DFT results

crystal  space group  method  average volume per atom [Å³/atom]  measured
SrLu2O4  Cmcm  r²SCAN  14.1  -
CdI2-type HfS2  -  r2SCAN+D4  22.8  -
In4Ga3O9(AsO4)  R-3  r2SCAN+rVV10  11.4  -
YAgTe2  P-421m  r2SCAN+rVV10  29.3  -
Hf  Imm2  r²SCAN  23.2  Hf (P63/mmc): volume = 22.35 Å³/atom (diffraction)
CsCuZrSe2S  Cmcm  r²SCAN  25.8  -
Os5Si4  R-3m  r²SCAN  13.6  -
MgInAsTe  R3m  r2SCAN+rVV10  30.5  -